Q: What does DFT (r2SCAN) give for 2H-InAs ((0001) biaxial strain, ε = -0.5%)?
A: The mean atomic volume is 28.3 Å³ per atom.
Measurements on unstrained InAs (F-43m) find a volume of 27.79 Å³/atom (diffraction).

Task: estimate the MACE-MPA-0 (machine-learned potential) result for Cd2SnGeO6 [R3].
Answer: mean atomic volume 12.7 Å³ per atom

Task: estimate the DFT (LDA) result for ScAlN2 [C2/m] (+1% biaxial strain in the (001) plane).
Answer: mean atomic volume 9.7 Å³ per atom

Task: estimate the PET-OMat-S (machine-learned potential) result for tetragonal K2PbSnBr6 [P4/mmm, #123].
Answer: mean atomic volume 41.4 Å³ per atom

Task: estimate the rev-vdW-DF2 result for WMo3Se8 [Pm].
Answer: mean atomic volume 21.0 Å³ per atom

Task: estimate the DFT-PBEsol result for trigonal CdHgZn2S4 [P3m1, #156] ((10-10) biaxial strain, ε = -1%).
Answer: mean atomic volume 21.8 Å³ per atom

Task: estimate the SevenNet-l3i5+D3(BJ) (machine-learned potential) result for Li8HfO6 [R-3].
Answer: mean atomic volume 8.7 Å³ per atom

Task: estimate the PET-OMat-S (machine-learned potential) result for orthorhombic In2GaP3 [Imm2, #44] (ε_[001] = -0.8%, uniaxial).
Answer: mean atomic volume 24.4 Å³ per atom

Q: What does DFT (LDA) give for hexagonal InTe [P-6m2, #187]?
A: The mean atomic volume is 34.3 Å³ per atom.
As measured, InTe (Fm-3m) has a volume of 29.22 Å³/atom (diffraction).

Task: estimate the PET-MAD-S 1.6 (machine-learned potential) result for tetragonal V2H [I41/amd, #141] ((100) biaxial strain, ε = -1%).
Answer: mean atomic volume 9.4 Å³ per atom

Q: What does DFT (r2SCAN) give for tetragonal ZrO2 (at a pressure of 3 GPa)?
A: The mean atomic volume is 11.1 Å³ per atom.
Measurements on ZrO2 (P42/nmc) at ambient pressure find a volume of 11.16 Å³/atom (diffraction).

Task: estimate the DFT-PBE result for monoclinic NbW4 [C2/m, #12].
Answer: mean atomic volume 16.5 Å³ per atom

Q: What does r2SCAN+rVV10 give for Sn2SiC [P-6m2]?
A: The mean atomic volume is 25.1 Å³ per atom.

Q: What does DFT (LDA) give for AlB2-type ZrB2 [P6/mmm, #191]?
A: The mean atomic volume is 9.9 Å³ per atom.
When it is measured, the volume is 10.18 Å³/atom (diffraction).

Task: estimate the DFT-PBEsol result for cubic Cs2NaNiF6 [Fm-3m, #225].
Answer: mean atomic volume 15.9 Å³ per atom

Task: estimate the DFT-PBEsol result for tetragonal CdZnTe2 [P-4m2, #115] (ε_[001] = +0.8%, uniaxial).
Answer: mean atomic volume 30.8 Å³ per atom

Q: What does PW91 give for rhombohedral Al4Ga3N5As2 [R3m, #160]?
A: The mean atomic volume is 14.0 Å³ per atom.

Task: estimate the MACE-MPA-0 (machine-learned potential) result for tetragonal SnSi3 [P-4m2, #115].
Answer: mean atomic volume 24.0 Å³ per atom

Task: estimate the DFT-PBE result for trigonal HfZrTiO6 [P3m1, #156].
Answer: mean atomic volume 10.5 Å³ per atom

Q: What does DFT-PBE give for L12 Pt3Sn [Pm-3m] (at 2.5 GPa)?
A: The mean atomic volume is 16.7 Å³ per atom.
In the lab, Pt3Sn (Pm-3m) at ambient pressure shows a volume of 16.00 Å³/atom (diffraction).

Q: What does GFN1-xTB (tight binding) give for GaN?
A: The mean atomic volume is 13.0 Å³ per atom.
In the lab, it shows a volume of 11.52 Å³/atom (diffraction).

Q: What does PW91 give for tetragonal Ga2PAs [P-4m2, #115]?
A: The mean atomic volume is 22.7 Å³ per atom.

Q: What does DFT-PBEsol give for WMo4C5 [Amm2]?
A: The mean atomic volume is 10.2 Å³ per atom.

Q: What does DFT (LDA) give for tetragonal WTeO6 [P4/mmm, #123] (at a pressure of 15 GPa)?
A: The mean atomic volume is 12.7 Å³ per atom.

Task: estimate the PET-OMAD-S (machine-learned potential) result for monoclinic RuCoIr2Si8 [P2/m, #10] (at a pressure of 2.5 GPa).
Answer: mean atomic volume 14.2 Å³ per atom

Task: estimate the DFT-PBEsol result for monoclinic Ta2Nb2V3N7 [C2/m, #12] ((001) biaxial strain, ε = +2.4%).
Answer: mean atomic volume 9.9 Å³ per atom

Q: What does GFN1-xTB (tight binding) give for C [R-3m]?
A: The mean atomic volume is 8.7 Å³ per atom.
In the lab, C (Fd-3m) shows a volume of 5.67 Å³/atom (diffraction).

Q: What does MACE-MPA-0 (machine-learned potential) give for PtGe3S2Se2 [Imm2]?
A: The mean atomic volume is 20.5 Å³ per atom.

Task: estimate the DFT (r2SCAN) result for GeS2O6 [P21/c].
Answer: mean atomic volume 13.0 Å³ per atom

Task: estimate the PW91 result for Pd6GeSi2 [P-6] (at 6 GPa).
Answer: mean atomic volume 14.3 Å³ per atom

Q: What does PET-OMAD-S (machine-learned potential) give for orthorhombic Pb2ZrSnO6 [Amm2, #38] ((100) biaxial strain, ε = -1.5%)?
A: The mean atomic volume is 13.8 Å³ per atom.

Q: What does DFT-PBEsol give for L12 Pt3Zn [Pm-3m, #221]?
A: The mean atomic volume is 14.5 Å³ per atom.
In the lab, Pt3Zn (Pm-3m) shows a volume of 14.75 Å³/atom (diffraction).